First-principles data

With HSE06 hybrid DFT, we obtain for orthorhombic Mn3ZnS4 in Pmn2_1 a calculated bandgap of 3.50 eV.

Calculations on hexagonal ReWC in P6_3mc with r2SCAN meta-GGA yield a D_calc of 17.66 g cm⁻³, an energy relative to competing phases of 132 meV/atom, an atomization energy per atom of 7.69 eV atom⁻¹ and an electronic DOS g(EF) of 0.65 per eV per atom.

With r2SCAN meta-GGA, we obtain for monoclinic RuAu2O6 in P2_1/m a D_calc of 6.67 g cm⁻³, an atomization energy per atom of 3.74 eV atom⁻¹ and an electronic DOS g(EF) of 0.171 per eV per atom.

Calculations on Ag2ScSbO5 in I4/mmm with r2SCAN+rVV10 yield a magnetic moment of 0.00 Bohr magnetons per atom.

Calculations on cubic NiCuKF6 in F-43m with HSE06 hybrid DFT yield a mean atomic volume of 13.1 Å3/atom.

With r2SCAN meta-GGA, we obtain for scottyite (Cu2BaSi2O7) a magnetic moment of 0.00 Bohr magnetons per atom.

Calculations on monoclinic Ga3Cu5Cr2 in P2_1/m with r2SCAN meta-GGA yield a magnetic moment of 0.03 Bohr magnetons per atom.

Calculations on orthorhombic HfMg4N4 in Pnnm with r2SCAN+rVV10 yield an E_form of -1.23 eV atom⁻¹.

With r2SCAN meta-GGA, we obtain for tetragonal Nb4Ba4O11 in P4/mmm a D_calc of 6.61 g cm⁻³, an energy relative to competing phases of 83 meV/atom, an atomization energy per atom of 6.36 eV atom⁻¹ and an electronic DOS g(EF) of 0.22 per eV per atom.

With r2SCAN meta-GGA, we obtain for tetragonal MnLaC in P4/nmm a r²SCAN-calculated μ_0M_s of 0.38 T.

With r2SCAN+rVV10, we obtain for tetragonal TiPb2O4 (110) in P4_2/mbc an ionization potential of 4.60 eV.

Calculations on monoclinic Sc2PdSrO6 in P2_1/c with r2SCAN meta-GGA yield a calculated bandgap of 1.86 eV.

With r2SCAN meta-GGA, we obtain for Ca2Ga(CN2)2N in P21 a magnetic moment of 0.00 Bohr magnetons per atom.

Calculations on BaLu2S4 in Pnma with r2SCAN meta-GGA yield a mean atomic volume of 24.6 Å3/atom. When it is measured, the volume is 24.44 Å³/atom (293 K, diffraction).

Calculations on hexagonal NiY3BSe7 in P6_3 with HSE06 hybrid DFT yield a calculated bandgap of 2.15 eV.

Calculations on orthorhombic TiCa2Se4 in Pnma with r2SCAN meta-GGA yield a D_calc of 3.59 g cm⁻³, an energy relative to competing phases of 72 meV/atom and an atomization energy per atom of 4.52 eV atom⁻¹.

Calculations on monoclinic Hf3Ca5Ge6SiTeO28 in Pm with r2SCAN meta-GGA yield an E_form of -2.64 eV atom⁻¹.

With r2SCAN meta-GGA, we obtain for tetragonal PtIrRh2Mn4 (112) in I4/mmm a surface formation energy of 2.34 J/m2.

With the RPA on the bulk modulus (on r2SCAN's orbitals), we obtain for cubic IrRh4Zr in F-43m a bulk modulus in the random-phase approximation of 242 GPa.

Calculations on trigonal Sn5Te4 in P-3m1 with r2SCAN+rVV10 yield a mean atomic volume of 32.4 Å3/atom.

With r2SCAN meta-GGA, we obtain for rhombohedral Al4C3 a mean atomic volume of 11.5 Å3/atom. Experimentally, Al4C3 (R-3m) has a volume of 11.42 Å³/atom (diffraction).

With r2SCAN meta-GGA, we obtain for monoclinic SrTeF6 in P2_1/c a mean atomic volume of 14.6 Å3/atom.

Calculations on tetragonal MnKO2 in I-42d with r2SCAN meta-GGA yield a D_calc of 3.62 g cm⁻³, an energy relative to competing phases of 118 meV/atom and an atomization energy per atom of 4.32 eV atom⁻¹.

Calculations on monoclinic CoHf2SrP4 in P2_1/m with r2SCAN meta-GGA yield a D_calc of 6.59 g cm⁻³, an energy relative to competing phases of 152 meV/atom, an atomization energy per atom of 5.14 eV atom⁻¹ and an electronic DOS g(EF) of 0.28 per eV per atom.

Calculations on hexagonal Cu5O4F in P6/mmm with r2SCAN meta-GGA yield an E_form of -0.71 eV atom⁻¹.

Calculations on triclinic IrSbTe4 in P1 with r2SCAN+rVV10 yield a D_calc of 8.03 g cm⁻³, an energy relative to competing phases of 61 meV/atom, an atomization energy per atom of 3.59 eV atom⁻¹ and an electronic DOS g(EF) of 0.12 per eV per atom.

With r2SCAN+U+rVV10, we obtain for orthorhombic perovskite CuSeO3 an E_form of -0.87 eV atom⁻¹. Measurements on CuSeO3 (orthorhombic, Pbca) find a formation enthalpy of -431.5 kJ/mol (298 K).

Calculations on rhombohedral In2BaSb2 (10-11) in R-3m with r2SCAN+rVV10 yield a WF of 3.51 eV.

With r2SCAN+rVV10, we obtain for triclinic IrN2O7 in P1 an E_form of -0.41 eV atom⁻¹.

Calculations on ScBe4C2N in R3m with r2SCAN meta-GGA yield an E_form of -0.71 eV atom⁻¹.

With r2SCAN+rVV10, we obtain for monoclinic IrSn2O6 in P2_1/c a calculated min. direct gap of 0.34 eV.

With r2SCAN meta-GGA, we obtain for RbFeMoO5 in P21 a magnetic moment of 0.00 Bohr magnetons per atom.